Calculated properties

TaIrCoAl (space group P4mm) | PBEsol+DMFT | calculated energy band gap: 0.0 eV
CaMgTl$_2$Br$_5$Cl (space group P1, no. 1) | MACE-MPA-0 (machine-learned potential) | E$_{form}$: -1.6 eV/atom
barium palladium germanide (Ba$_2$PdGe) (space group R3m, no. 160) | r2SCAN | lattice parameter along the a axis: 4.533 Å | c-axis length: 26.80 Å | ρ: 4.739 g/cc | average distance from each atom to its closest neighbor: 2.978 Å
CsRbH$_4$P$_2$ (space group Pm, no. 6) | r2SCAN | total (electronic + ionic) dielectric constant: 6
Zr-Au-Ga compound ZrAuGa (space group F-43m, no. 216) | LMBJ | conduction-band effective mass: 0.44 m0
gallium aluminum antimonide (Ga$_5$Al$_3$Sb$_8$) (space group Amm2, no. 38) | PBEsol | m$_h$* (harmonic average over directions): 0.078 m0
lead titanium niobium oxide (Pb$_2$TiNbO$_6$) (space group P4/mmm, no. 123) | r2SCAN+rVV10 | E$_{form}$: -2.4 eV/atom
Cu2HgTiS4 (space group I-42m) | HSE06 | calculated energy band gap: 1.3 eV
palladium monosilicide (PdSi) (space group P4/nmm, no. 129) | PET-OMat-S (machine-learned potential) (remark: without LO-TO splitting) | top zone-centre optical mode: 329 1/cm
Al$_5$P$_2$As$_3$ (space group C2, no. 5) | GW (G0W0 from r2SCAN) | calculated energy band gap: 2.3 eV
rubidium magnesium zinc fluoride (Rb$_2$MgZnF$_6$) (space group Fm-3m, no. 225) | PET-MAD-S 1.6 (machine-learned potential) | polycrystalline longitudinal sound velocity: 5.443 km/s | shear sound speed (polycrystalline): 3.120 km/s | θ$_D$^el: 432.6 K
CsSrH2F (space group P4/mmm) | BEEF-vdW | lowest Γ-point phonon frequency excluding acoustic modes (imaginary reported as negative): 56.56 1/cm
CdZn$_4$Se$_2$Te$_3$ (space group R3m, no. 160), under uniaxial strain of +2% in the [1-100] direction, other dimensions fixed | Stillinger-Weber (force field) (remark: without LO-TO splitting) | top zone-centre optical mode: 306 1/cm
indium antimonide (InSb) (space group Cmcm, no. 63) | r2SCAN-L | volume per atom: 29 Å^3/atom; vs measured: InSb (F-43m): volume 33.85 Å³/atom (diffraction)
Ta-Cu compound Ta$_3$Cu$_2$ (space group I4/mmm, no. 139) | HISS | volume per atom: 16 Å^3/atom
Si$_7$Ge$_9$ (space group P3m1, no. 156) | r2SCAN | volume per atom: 22 Å^3/atom
lithium mercury indium telluride (Li$_3$Hg$_2$In$_3$Te$_8$) (space group P-4, no. 81) | SevenNet-l3i5 (machine-learned potential) | lowest Γ-point phonon frequency excluding acoustic modes (imaginary reported as negative): 20.40 1/cm
TiAs (space group P-6m2), -1% biaxial strain in the (0001) plane | LDA | magnetic moment: 0.3 μB/atom
CdGeBi$_2$ (space group I-42d, no. 122) | SevenNet-l3i5 (machine-learned potential) (remark: without LO-TO splitting) | top zone-centre optical mode: 159 1/cm
Ti-Nb-Al compound TiNbAl$_2$ (space group Fm-3m, no. 225) | PBEsol | E$_{form}$: -0.1 eV/atom
Ir-Ni compound Ir$_4$Ni (space group Immm, no. 71) | PBEsol | lowest Γ-point phonon frequency excluding acoustic modes (imaginary reported as negative): 106.6 1/cm
sodium lithium antimonide (Na$_2$LiSb) (space group P6$_3$/mmc, no. 194) | r2SCAN | volume per atom: 26 Å^3/atom
Ba-Sr-Mg-In compound BaSrMgIn (space group F-43m, no. 216) | PET-OMat-S (machine-learned potential) (remark: without LO-TO splitting) | top zone-centre optical mode: 142 1/cm
Pb$_5$SSe$_3$Te (space group R3m, no. 160) | PET-OMAD-S (machine-learned potential) | volume per atom: 29 Å^3/atom